crystal	space group	case	theory	remark	volume per atom [Å3/atom]	lab value
Li4OBr2	I4/mmm	biaxially strained by +1% in the (110) plane	AM05	-	15.4	-
Li2Ta2SeS3	P3m1	-	MACE-MPA-0 (machine-learned potential)	-	16.5	-
Hf5Hg4Al	P4/mmm	-	MS-B86bl	-	20.0	-
CsKLaBiSe4	P2/m	-	mBEEF	-	34.3	-
CaFe2C2	I4/mmm	pressure: 4 GPa	PET-OMat-S (machine-learned potential)	-	11.5	-
FeB2 (iron diboride)	Pmmn	-	SevenNet-l3i5 (machine-learned potential)	doubtful: it relaxed to a cell whose proportions differ from the given one's by over 8%	7.5	FeB2 (P6/mmm): volume = 8.12 Å³/atom (diffraction)
Pb4CdTe5	C2/m	pressure: 3 GPa	DFT-HSE06	-	31.3	-
SiGeO4	Cmmm	-	DFT-r2SCAN	-	8.5	-